Calculated properties

At the TASK level, WC-type niobium(III) nitride (P-6m2, No. 187) (shear strain of +1.5% between the [0001] and [11-20] directions) shows an electronic density of states near the Fermi level (within about 0.2 eV) of 0.076 states/eV per atom. According to WC, Ti<sub>2</sub>Ni<sub>6</sub>B (Fm-3m, No. 225) has an electronic density of states near the Fermi level (within about 0.2 eV) of 1.370 states/eV per atom. According to DFT-r2SCAN, Nb<sub>4</sub>Mn<sub>3</sub>Fe (Pmmm, No. 47) has an electronic density of states near the Fermi level (within about 0.2 eV) of 0.526 states/eV per atom, a DOS spin polarization near E<sub>F</sub> of 43.37 % and a largest on-site spin moment of 1.665 Bohr magnetons. At the r2SCAN+rVV10 level, trigonal Ti₂ReSe₂Te₄ (P3m1) shows an electronic density of states near the Fermi level (within about 0.2 eV) of 0.475 states/eV per atom, a DOS spin polarization near E<sub>F</sub> of 43.87 % and a largest on-site spin moment of 0.634 Bohr magnetons. According to DFT-HSE06, RhPdAs (P4/nmm, No. 129) has an electronic density of states near the Fermi level (within about 0.2 eV) of 0.127 states/eV per atom. At the DFT-PBEsol level, TiIrCu<sub>4</sub> (F-43m, No. 216) shows an electronic density of states near the Fermi level (within about 0.2 eV) of 0.786 states/eV per atom, a Voigt–Reuss–Hill shear modulus of 73.46 GPa, an aggregate Young's modulus Y (VRH) of 196.9 GPa, an elastic stiffness coefficient c<sub>11</sub> of 326.9 GPa, an elastic stiffness coefficient c<sub>12</sub> of 145.2 GPa and an elastic stiffness coefficient c<sub>44</sub> of 63.69 GPa. According to PBEsol+D4, Al<sub>3</sub>Te<sub>2</sub>Se<sub>2</sub> (C2/m, No. 12) (+1.5% biaxial (100) strain at constant perpendicular cell length) has an electronic density of states near the Fermi level (within about 0.2 eV) of 0.220 states/eV per atom, a ΔE vs. the undeformed cell of 4.205 meV atom⁻¹ and a direction-averaged in-plane stress σ<sub>ip</sub> (positive for tension) of 1.928 GPa. According to DFT-PBEsol, CrFe<sub>5</sub>Al<sub>2</sub> (I4/mmm, No. 139) has an electronic density of states near the Fermi level (within about 0.2 eV) of 0.898 states/eV per atom, a DOS spin polarization near E<sub>F</sub> of 39.13 %, a Voigt–Reuss–Hill shear modulus of 115.4 GPa, an aggregate Young's modulus Y (VRH) of 294.9 GPa, an elastic stiffness coefficient c<sub>11</sub> of 396.8 GPa and an elastic stiffness coefficient c<sub>12</sub> of 84.92 GPa. According to r2SCAN+D3(BJ)-ATM, SnVS4 (P-3m1) has an electronic density of states near the Fermi level (within about 0.2 eV) of 0.308 states/eV per atom, a DOS spin polarization near E<sub>F</sub> of 96.53 %, a largest on-site spin moment of 1.181 Bohr magnetons and an atomic orbital magnetic moment (most magnetic element) of -0.018 Bohr magnetons. At the vdW-DF-cx level, MgZrPdHg (F-43m, No. 216) shows an electronic density of states near the Fermi level (within about 0.2 eV) of 0.512 states/eV per atom and a Fermi velocity averaged over the Fermi surface of 5.060 10⁵ m/s. At the DFT (LDA) level, L10 FeNi (P = 4 GPa) shows an electronic density of states near the Fermi level (within about 0.2 eV) of 0.659 states/eV per atom, a Fermi velocity averaged over the Fermi surface of 4.334 10⁵ m/s, a DOS spin polarization near E<sub>F</sub> of -22.05 % and a largest on-site spin moment of 2.445 Bohr magnetons. In experiments on FeNi (alloy, Fm-3m) at ambient pressure, the ordered moment is 2.6 μB (for Fe, neutron diffuse scattering). According to rev-vdW-DF2, Ge3S2Te4 (P3m1) (at 3 GPa) has an electronic density of states near the Fermi level (within about 0.2 eV) of 0.621 states/eV per atom. According to DFT-PBEsol, Ti5C2N3 (Immm) (-1.5% biaxial strain in the (001) plane) has an electronic density of states near the Fermi level (within about 0.2 eV) of 0.344 states/eV per atom, a ΔE vs. the undeformed cell of 8.696 meV atom⁻¹ and a direction-averaged in-plane stress σ<sub>ip</sub> (positive for tension) of -9.908 GPa. According to DFT-r2SCAN, Co<sub>2</sub>PtNiSi<sub>4</sub> (Amm2, No. 38) has an electronic density of states near the Fermi level (within about 0.2 eV) of 0.242 states/eV per atom, a DOS spin polarization near E<sub>F</sub> of -32.57 % and a largest on-site spin moment of 0.545 Bohr magnetons. At the DFT-PBEsol level, Ir7Ni (Fm-3m) (+3% uniaxial strain along [110], other dimensions held) shows an electronic density of states near the Fermi level (within about 0.2 eV) of 1.148 states/eV per atom, a DOS spin polarization near E<sub>F</sub> of 0.82 %, a largest on-site spin moment of 0.891 Bohr magnetons, a ΔE vs. the undeformed cell of 23.45 meV atom⁻¹ and an applied uniaxial stress (σ > 0 for tension) of 17.42 GPa. According to DFT-PBEsol, Ta<sub>2</sub>Ru<sub>4</sub>CoNi (P4/mmm, No. 123) (-1% [001] uniaxial strain) has an electronic density of states near the Fermi level (within about 0.2 eV) of 1.024 states/eV per atom and an applied uniaxial stress (σ > 0 for tension) of -1.808 GPa. According to DFT-r2SCAN, Fe4Pt5Ni (P4/mmm) (at 3 GPa) has an electronic density of states near the Fermi level (within about 0.2 eV) of 0.762 states/eV per atom, a DOS spin polarization near E<sub>F</sub> of -61.75 % and a largest on-site spin moment of 3.240 Bohr magnetons. At the AM05 level, Co<sub>4</sub>NiPd<sub>3</sub> (R-3m, No. 166) shows an electronic density of states near the Fermi level (within about 0.2 eV) of 1.150 states/eV per atom, a DOS spin polarization near E<sub>F</sub> of -74.85 % and a largest on-site spin moment of 1.848 Bohr magnetons. At the DFT-PBEsol level, YPtMn (Pmma, No. 51) (same cell size and shape as YNiMn) shows an electronic density of states near the Fermi level (within about 0.2 eV) of 0.730 states/eV per atom. At the DFT-r2SCAN level, Rh<sub>7</sub>Al (Fm-3m, No. 225) (biaxial ε<sub>∥</sub> = -2.25%, (001) plane) shows an electronic density of states near the Fermi level (within about 0.2 eV) of 0.936 states/eV per atom, a ΔE vs. the undeformed cell of 19.30 meV atom⁻¹ and a direction-averaged in-plane stress σ<sub>ip</sub> (positive for tension) of -10.18 GPa. According to r2SCAN+rVV10, IrCoRhAl<sub>4</sub> (Amm2, No. 38) (biaxial ε<sub>∥</sub> = +2%, (001) plane) has an electronic density of states near the Fermi level (within about 0.2 eV) of 0.413 states/eV per atom, a ΔE vs. the undeformed cell of 12.24 meV atom⁻¹ and a direction-averaged in-plane stress σ<sub>ip</sub> (positive for tension) of 6.686 GPa. At the DFT-r2SCAN level, Mn<sub>6</sub>O (P-31m, No. 162) (-0.75% [11-20] uniaxial strain) shows an electronic density of states near the Fermi level (within about 0.2 eV) of 1.037 states/eV per atom, a ΔE vs. the undeformed cell of 0.537 meV atom⁻¹ and an applied uniaxial stress (σ > 0 for tension) of -2.193 GPa. According to HSE12, VCu (Pm-3m, No. 221) (same cell size and shape as VRu) has an electronic density of states near the Fermi level (within about 0.2 eV) of 0.271 states/eV per atom, a Fermi velocity averaged over the Fermi surface of 2.705 10⁵ m/s, a Voigt–Reuss–Hill shear modulus of 41.06 GPa, an aggregate Young's modulus Y (VRH) of 112.9 GPa, an elastic stiffness coefficient c<sub>11</sub> of 167.8 GPa and an elastic stiffness coefficient c<sub>12</sub> of 140.8 GPa. At the DFT-r2SCAN level, L10 NiPd (P4/mmm) shows an electronic density of states near the Fermi level (within about 0.2 eV) of 1.309 states/eV per atom, a Fermi velocity averaged over the Fermi surface of 3.046 10⁵ m/s, a DOS spin polarization near E<sub>F</sub> of -79.12 % and a largest on-site spin moment of 0.899 Bohr magnetons.